Mn2IrPtAl [Cmmm] by r²SCAN -> magnetization M 0.0 μB per atom
pentaniobium trisilicide (Nb5Si3) [I4/mcm, tetragonal] by PBE -> magnetization M 0.0 μB per atom
SbAs3Se4F6 [P21/m] by r2SCAN+D4 -> magnetization M 0.0 μB per atom
wurtzite cadmium(II) sulfide by r2SCAN+rVV10 -> magnetization M 0.0 μB per atom
Y2OsAl4Ge2 [I4/mmm, tetragonal] by r²SCAN -> magnetization M 0.0 μB per atom
KLaNbMoO6 [C2/c, monoclinic] by r²SCAN -> magnetization M 0.0 μB per atom
Fe3CoAs4 [P2_1/m, monoclinic] by r²SCAN -> magnetization M 0.0 μB per atom
AgMnO2 [C2/m, monoclinic] by r2SCAN+U -> magnetization M 0.0 μB per atom
ordered Hg0.5Cd0.5Se [I-42d, tetragonal] by PBE -> magnetization M 0.0 μB per atom
LaScTeSe2 [Pnma, orthorhombic] by r²SCAN -> magnetization M 0.0 μB per atom
Al2Ta6O11 [P-3m1, trigonal] by r²SCAN -> magnetization M 0.0 μB per atom
SrLa2Si2O8 [R-3m, rhombohedral] by r²SCAN -> magnetization M 0.0 μB per atom
Ca2NiOsO6 [P2_1/c, monoclinic] by r2SCAN+U -> magnetization M 0.0 μB per atom; vs expt.: saturation moment per atom 0.048 μB (powder, 5 K, SQUID hysteresis loop to 5 T)
BaAg4Ga4 [I422] by r²SCAN -> magnetization M 0.0 μB per atom
YbNiSi [Pnma, orthorhombic] by r²SCAN -> magnetization M 0.0 μB per atom
LaRhSiH [P4/nmm] by r²SCAN -> magnetization M 0.0 μB per atom
K8Ni2Mo3O16 [C2, monoclinic] by r²SCAN (remark: the magnetic order is undecided) -> magnetization M 0.1 μB per atom
Sm5MgBi3 [P6_3/mcm, hexagonal] by r²SCAN (remark: 4f moments left out) -> magnetization M 0.1 μB per atom
LiGd6ZnAl2 [Cmm2, orthorhombic] by PBE -> magnetization M 4.8 μB per atom
L10 CrPt by r²SCAN -> magnetization M 0.0 μB per atom
H7P3O5Cl2 [P1, triclinic] by r2SCAN+D3 -> magnetization M 0.0 μB per atom
Cs2FeCl6 [I4/mmm, tetragonal] by r2SCAN+rVV10 -> magnetization M 0.4 μB per atom
RbPdCrF6 [F-43m, cubic] by r²SCAN -> magnetization M 0.6 μB per atom
Be2NiN2 [P-3m1, trigonal] by PBE -> magnetization M 0.0 μB per atom